Simulation summary

InGeTe3 (P-31m) / Boltzmann equation in the hybrid HSE06+D3 (remark: relaxed again to a c axis 8% shorter than its try's) / ratio of κL along the most conductive direction to that along the least conductive at 300 K (Boltzmann transport, HSE06) 2.21 / HSE06 BTE fraction of phonon thermal conductivity arising from intermode tunneling at 300 K 7.26 % / mean frequency-normalised phonon linewidth at 300 K from HSE06 Boltzmann transport 3.03 % / HSE06-BTE phonon thermal conductivity at 300 K, minimised over all directions 0.90 W/(m·K) / HSE06 lattice thermal conductivity κ_lat at 300 K, averaged over x, y and z 1.64 W/(m·K); vs measured: InGeTe3 (R-3): thermal conductivity = 0.75 W/(m K) (polycrystal, 95% dense, 295 K, laser flash)
La2SiN3 (Cmce) / Boltzmann equation in the hybrid HSE06 (remark: without scattering by electrons; metallic, and in good metals electrons carry most of the heat; the lattice part leaves out scattering by electrons, so may be too high) / ratio of κL along the most conductive direction to that along the least conductive at 300 K (Boltzmann transport, HSE06) 1.86 / HSE06-BTE phonon thermal conductivity at 300 K, minimised over all directions 1.18 W/(m·K) / HSE06 lattice thermal conductivity κ_lat at 300 K, averaged over x, y and z 1.53 W/(m·K)
ordered Zr0.5Ti0.5F3 (Fm-3m, No. 225) / Boltzmann equation in the hybrid HSE06 (remark: without scattering by spins) / ratio of κL along the most conductive direction to that along the least conductive at 300 K (Boltzmann transport, HSE06) 1.10 / HSE06-BTE phonon thermal conductivity at 300 K, minimised over all directions 3.53 W/(m·K) / HSE06 lattice thermal conductivity κ_lat at 300 K, averaged over x, y and z 3.67 W/(m·K)
ordered Mg0.2Hg0.8Te (I-4m2, No. 119) / Boltzmann equation in the hybrid HSE06 (remark: k-mesh untested) / ratio of κL along the most conductive direction to that along the least conductive at 300 K (Boltzmann transport, HSE06) 1.24 / HSE06 lattice thermal conductivity along the least conductive direction at 300 K 0.89 W/(m·K) / average κL at 300 K (HSE06, BTE) 1.03 W/(m·K)